DFT results

LAK gives a (11-20)-oriented surface of delafossite LaCuO₂ (7.6 Å slab) an ionization energy of 3.81 eV.
PBE predicts that the (11-20) surface of Cd2PCl [P3m1] (6.5 Å film) has an ionization energy of 5.39 eV.
LDA gives a (110)-oriented surface of AlAs (14.2 Å slab) an ionization energy of 5.51 eV. Experiment gives AlAs (F-43m) an ionisation energy of 6 eV.
HSE06@PBE gives a (010)-oriented surface of ordered Hf₀.₅Zr₀.₅Se₂ [No. 11] (7.9 Å slab) an ionization energy of 5.61 eV.
rev-vdW-DF2 gives a 2D sheet of Ni₃Cl₅Br [No. 8] (1L) (remark: doubtful) an ionization energy of 6.50 eV.
revPBE predicts that a 2D sheet of GeCrTe₃ has an ionization energy of 4.76 eV.
PBEsol gives a (10-10)-oriented surface of WZ GaAs (13.8 Å slab) an ionization energy of 4.90 eV. In the lab, GaAs (F-43m) shows an ionisation energy of 5.5 eV (sum of gap and electron affinity).
PBEsol gives a (010)-oriented surface of In₄GaAlN₆ [No. 8] (10.2 Å slab) an ionization energy of 5.27 eV.
HSE06@PBE gives a 2D sheet of ordered Sn₀.₅Ge₀.₅Se₀.₅Te₀.₅ [No. 6] (1L) (remark: doubtful) an ionization energy of 4.26 eV.
PBE+D3(BJ) predicts that a 2D sheet of WSeTe [No. 186] (thickness of 2 layers) (remark: doubtful) has an ionization energy of 5.27 eV.
PBE gives the (11-20) surface of InGaAlP3 [P3m1] (8.0 Å film) an ionization energy of 5.47 eV.
LDA gives a (110)-oriented surface of ThSiO₄ [No. 141] (10.1 Å slab) an ionization energy of 7.31 eV.
PBE predicts that a (11-20)-oriented surface of AlBNP [No. 156] (6.3 Å slab) has an ionization energy of 5.29 eV.
PW91 predicts that a (010)-oriented surface of ordered Ga₀.₂₅Al₀.₇₅P₀.₂₅Sb₀.₇₅ [No. 8] (10.6 Å slab) has an ionization energy of 4.78 eV.
HSEsol predicts that a (11-20)-oriented surface of ordered PbS₀.₆Se₀.₂Te₀.₂ [No. 160] (8.6 Å slab) has an ionization energy of 5.01 eV.
PBE gives a (001)-oriented surface of rock-salt CaS [No. 225] (8.5 Å slab) an ionization energy of 4.66 eV.
PBEsol gives the (100) surface of Hg5S4Se [I-4m2] (4.2 Å film) an ionization energy of 5.42 eV.
HSEsol gives a 2D sheet of CdI2-type SnSe₂ (1L) an ionization energy of 6.54 eV.
PBEsol predicts that a (11-20)-oriented surface of ordered Ga₀.₅Al₀.₅P [No. 156] (3.8 Å slab) has an ionization energy of 5.90 eV.
PBEsol predicts that a (11-20)-oriented surface of In₂CTe [No. 160] (5.9 Å slab) has an ionization energy of 4.66 eV.
r2SCAN predicts that a (100)-oriented surface of rutile TiO₂ (11.5 Å slab) has an ionization energy of 8.02 eV. When TiO2 (P42/mnm) is measured, the ionisation energy is 8 eV ((110) face).
PBE+D3 predicts that a (0001)-oriented surface of hexagonal Na₃Sb (14.3 Å slab) has an ionization energy of 2.34 eV. Measurements on Na3Sb (P63/mmc) find an ionisation energy of 3.1 eV (film, effective photoemission threshold of photocathode).
rev-vdW-DF2 gives a (100)-oriented surface of Ag₂HgSiTe₄ [No. 121] (9.4 Å slab) an ionization energy of 5.19 eV.
HSE06 predicts that a (100)-oriented surface of Li₂ScInO₄ [No. 119] (8.5 Å slab) has an ionization energy of 6.09 eV.
PBE gives the (11-20) surface of InGaN2 [R3m] (6.8 Å film) an ionization energy of 5.35 eV.
LDA gives a 2D sheet of Ge₂SbScSe₅ [No. 156] (1L) (remark: doubtful) an ionization energy of 5.17 eV.
rev-vdW-DF2 gives a 2D sheet of MnNiP₂S₆ [No. 5] (1L) an ionization energy of 5.37 eV.
HSE06 predicts that a (110)-oriented film of ZnSe (ca. 8 Å thick, outermost selenium exchanged for tellurium) has an ionization energy of 5.55 eV.
rev-vdW-DF2 gives a (001)-oriented film of Ba₂SnO₄ (ca. 13 Å thick, outermost barium exchanged for strontium) an ionization energy of 4.82 eV.
PBEsol gives the (010) surface of Ta2O5 [Cmmm] (19.7 Å film) an ionization energy of 5.67 eV.
PBEsol predicts that the (0001) surface of corundum-type In2O3 [R-3c] (9.7 Å film) has an ionization energy of 6.58 eV. Experiment gives In2O3 (Ia-3) an ionisation energy of 8.15 eV.
HSE06@PBE predicts that a 2D sheet of ordered MoS₁.₅Te₀.₅ [No. 8] (thickness of 2 layers) has an ionization energy of 5.29 eV.